With r2SCAN meta-GGA, we obtain for NaLi5Sn4 (No. 160) an atomic volume of 22.3 Å³/atom. When NaLi5Sn4 (R3m) is measured, the volume is 20.31 Å³/atom (diffraction).
With r2SCAN meta-GGA, we obtain for CeSbOSe2 (P21/m) a formation energy of -1.84 eV atom⁻¹.
With r2SCAN+U, we obtain for LiCdCoF6 (No. 15) a density-of-states mass of conduction electrons of 11 m_e, a conduction band effective density of states Nc at 300 K of 9.1e+20 per cm³, an energy difference from the first conduction band to the next with the same spin of 0.20 eV, a hole mass of 4.4 m_e, a density of states effective mass of holes of 5.1 m_e and an effective density of states at the valence band edge at 300 K of 2.9e+20 per cm³.
Calculations on CaCuIn6 (No. 123) with r2SCAN meta-GGA yield a stiffness coefficient c11 of 70.8 GPa, a stiffness coefficient c12 of 30.3 GPa, a stiffness coefficient c13 of 45.7 GPa, a stiffness coefficient c33 of 70.3 GPa, a stiffness coefficient c44 of 17.8 GPa and a stiffness coefficient c66 of 18.2 GPa.
With r2SCAN meta-GGA, we obtain for LaTaNbRu2 (No. 119) an abs. cross section per particle volume (small sphere in water, 400–700 nm) of 10 μm²/μm³ and an abs. cross section per particle volume (small sphere in water, 700–1350 nm) of 5.2 μm²/μm³.
With r2SCAN+rVV10, we obtain for C16H24Br2N4O2S2 (P-1) a minimum hydrogen–oxygen bond distance d_min of 0.98 Å, a minimum hydrogen–nitrogen bond distance d_min of 1.03 Å, a minimum carbon–hydrogen bond distance d_min of 1.08 Å, a minimum carbon–nitrogen bond distance d_min of 1.33 Å, a C–C nearest-neighbor distance of 1.35 Å and a minimum carbon–sulfur bond distance d_min of 1.73 Å.
With r2SCAN shifted to the HSE06 gap, we obtain for Cs3Ag2CdF9 (No. 164) a theoretical absorption threshold measured from the band-gap energy of 0.00 eV, a direct absorption onset at α = 10 μm⁻¹ of 0.66 eV, an α_dir(589 nm) of 19 per μm and a η_max of an ideal 0.5 μm thick solar cell (direct transitions only) of 9.8 %.
With r2SCAN+U, we obtain for triplite-type Co2(PO4)F (C2/c) a magnetic moment of 0.00 μ_B/atom.
With r2SCAN meta-GGA, we obtain for Y3AgGa3 (No. 12) an abs. cross section per particle volume (small sphere in water, 400–700 nm) of 22 μm²/μm³ and an abs. cross section per particle volume (small sphere in water, 700–1350 nm) of 6.5 μm²/μm³.
Calculations on HfMnRuPt (No. 216) with r2SCAN meta-GGA yield an atomic volume of 16.0 Å³/atom.
With r2SCAN meta-GGA, we obtain for HfCoP (No. 11) a D(EF) with spin-orbit interaction of 0.31 per eV per atom and an atomisation energy per atom including spin-orbit effects of 5.74 eV atom⁻¹.
Calculations on Sr3OS2 (No. 15) with r2SCAN meta-GGA yield a theoretical energy band gap of 3.01 eV.
With r2SCAN+SOC, we obtain for Ca3Ta2O8 (No. 64) an energy separation of the spin-split valence bands of 0.00 meV, a valence-band spin-splitting coefficient α of 0.00 eV Å, a CB spin splitting of 0.00 meV and a k-linear conduction-band spin-splitting coefficient of 0.00 eV Å.
Calculations on Zr4Os2N (No. 227) with r2SCAN meta-GGA yield a rigidity modulus of 97.3 GPa, a Young's modulus E of 252 GPa, a Poisson's ratio of 0.29, a ρ_calc of 10.6 g/cm3, an inverse volume compressibility of 204 GPa and a universal anisotropic index of 0.01.
With r2SCAN+U+rVV10, we obtain for AgMnSbCl6 (No. 163) a minimum manganese–chlorine bond distance d_min of 2.54 Å, a minimum antimony–chlorine bond distance d_min of 2.66 Å and a minimum silver–chlorine bond distance d_min of 2.74 Å.
With r2SCAN meta-GGA, we obtain for V2Pd8Sb (C2/m) a ρλ along the worst axis of 27.9 ×10⁻¹⁶ Ω m².